Simulation summary

- NaLiCu2Se2 (P4mm), +3% uniaxial strain along [001], other dimensions held: PW91 elastic strain energy 1.106 meV/atom, uniaxial normal stress (compression negative) 0.743 GPa
- layered LCO, ε_[0001] = +1%, uniaxial: PBE (remark: without LO-TO splitting) maximum zone-center phonon frequency (no LO-TO splitting) 566 1/cm; vs experimental value: unstrained LiCoO2 (R-3m): highest zone-centre phonon 594 cm⁻¹ (powder, Raman mapping)
- ordered In₀.₇₅Ga₀.₂₅Se (P3m1): LDA (remark: doubtful: it includes the strain energy of another functional's geometry) ΔH_f -0.47 eV atom⁻¹
- HfMoS₅ (I4mm): r²SCAN+rVV10 density of states within about 0.2 eV of the Fermi energy 0.500 states/eV per atom
- CoMgTe₂ (P4̄m2): MACE-MPA-0 (machine-learned potential) (remark: not the ground state) volume 29.7 Å3/atom
- C₅Si₃Zr₂ (R3m): PBE direction-averaged hole mass m_h (harmonic mean) 0.192 m_0
- Sc2In2GaN5 (Imm2): LDA ΔH_f -0.96 eV atom⁻¹
- half-Heusler MnPtSn (F4̄3m), at 12 GPa: MACE-MPA-0 (machine-learned potential) volume 18.6 Å3/atom; vs experimental value: MnPtSn (F-43m) at ambient pressure: volume 20.47 Å³/atom (diffraction)
- platinum silicide (Pm3̄m): PBE ΔH_f -0.20 eV atom⁻¹; vs experimental value: PtSi (Pnma): formation enthalpy -0.62 eV/atom (298.15 K)
- C₇GeSi₆ (R3m), at 4.5 GPa: GFN1-xTB (tight binding) volume 11.7 Å3/atom
- B2 AlPt (Pm3̄m), biaxial ε_∥ = -1.5%, (001) plane: PET-OMAD-S (machine-learned potential) elastic strain energy -0.810 meV/atom, average in-plane stress (σ_xx + σ_yy)/2 (tensile > 0) 0.406 GPa
- ordered Mg₀.₅Zn₀.₅O (P3m1), biaxial ε_∥ = +1%, (0001) plane: PBE (0001) out-of-plane strain -1.062 %
- Cr₃KO₉Si₂ (Cmcm): r2SCAN magnetic moment 0.00 μ_B/atom
- Cs₂F₇KMn (P4/mbm): PBE+U a-axis lattice constant 8.398 angstrom, unit-cell parameter c 6.287 angstrom
- Br₃ClFeMg, ultrathin sheet: PBEsol ΔH_f -1.13 eV atom⁻¹
- NaCl-type rubidium iodide: LDA volume 44.8 Å3/atom; vs experimental value: volume 49.47 Å³/atom (diffraction)
- CoFe (Amm2): revPBE magnetic moment 2.16 μ_B/atom; vs experimental value: CoFe (Pm-3m): saturation moment per atom 2.42 μB (ordered alloy)
- F₄LiMgRb (P4/mmm), at 2 GPa: GW (G0W0@PBE) calculated min. direct gap 9.604 eV
- ordered Sc₀.₅In₀.₅N (R3̄m), biaxial ε_∥ = +2%, (101̄0) plane: PBE calculated min. direct gap 1.810 eV
- CrCu₂O₄Zn (C222₁): r2SCAN magnetic moment 0.25 μ_B/atom
- L12 Co₃Ti: PET-OMat-S (machine-learned potential) lowest q = 0 optical phonon frequency ν_opt (minus sign if imaginary) 191.0 1/cm
- CaF2-type platinum dialuminide: LDA volume 16.9 Å3/atom; vs experimental value: volume 17.20 Å³/atom (diffraction)
- Hf3Ge3N8 (C2): PBE volume 12.8 Å3/atom
- Al (Fm-3m): PBE volume 16.5 Å3/atom; vs experimental value: volume 16.41 Å³/atom (diffraction)